Calculated properties

According to MACE-MPA-0 (machine-learned potential), tetragonal Zr4Ta4ZnAu3 (space group I4mm) has a compression modulus of 140 GPa. At the SevenNet-l3i5+D3(BJ) (machine-learned potential) level, trigonal TeP2O6F2 (space group P-3) shows a formation enthalpy of -1.98 eV per atom. According to PBEsol, trigonal GaGeIO6 (space group P312) has an electron effective mass m* of 0.81 m₀. According to DD-RSH-CAM, cubic strontium difluoride (space group Fm-3m) (+4.5% shear strain between [001] and [110]) has a computed lowest direct bandgap of 12.96 eV. At the PBEsol+SOC level, orthorhombic ScVO2Br2 (space group Pmm2) shows a highest spin magnetic moment among all atomic sites of 1.866 μB and a largest orbital moment magnitude on any atom of 0.054 μB. At the MACE-MPA-0 (machine-learned potential) level, trigonal CaOsRuO6 (space group P312) (remark: without LO-TO splitting) shows a highest Γ-point phonon frequency of 583 1/cm. According to LDA, orthorhombic GaAlB2P4 (space group Amm2) (on the lattice of GaAlB2As4) has a computed Eg of 0.76 eV. According to PET-OMAD-S (machine-learned potential), tetragonal AlGa2Ge (space group P4/mmm) has a cell volume per atom of 17.5 Å^3/atom. According to PBEsol, monoclinic Cd3HgSn4S4 (space group Cm) (+1% uniaxial strain along [001]) (remark: without LO-TO splitting) has a highest Γ-point phonon frequency of 245 1/cm. At the PBEsol level, SC16 gallium monoarsenide (space group Pa-3) (+2% uniaxial strain along [001]) shows a minimum optical phonon frequency ω_min at the Γ point (imaginary modes negative) of 60.42 1/cm. At the SCAN level, hexagonal BaAgBi (space group P-6m2) (on the lattice of BaAgSb) shows a mean density of states in a window of roughly ±0.2 eV centred on EF of 0.189 states/eV per atom and an average band velocity magnitude at EF of 2.330 10⁵ m/s. According to SCAN, trigonal AlBNP (space group P3m1) (-2% uniaxial strain along [1-100]) has a strain energy of 5.508 meV per atom and a uniaxial stress σ (positive in tension) of -7.639 GPa. According to r2SCAN, Cs2PoBr5Cl (space group I4mm) has a directional harmonic mean hole mass ⟨1/mh*⟩⁻¹ of 1.776 m₀, a Γ-point frequency of the computational cell's topmost phonon branch of 240.5 1/cm and a mixing energy relative to Cs2PoBr6 and Cs2PoCl6 in the Fm-3m structure of 2.454 meV per atom. At the r²SCAN+D3(BJ)-ATM level, rhombohedral KNbO3 (space group R3m) shows a cell volume per atom of 12.9 Å^3/atom. As measured, KNbO3 (P4mm) has a volume of 12.98 Å³/atom (diffraction). At the r2SCAN level, trigonal niobium hemicarbide (Nb2C) (space group P-3m1) (-2.4% uniaxial strain along [0001]) shows an average Poisson strain of 0.534 %. According to PBEsol, trigonal Na2ThP2 (space group P-3m1) has a static k value of 21.6.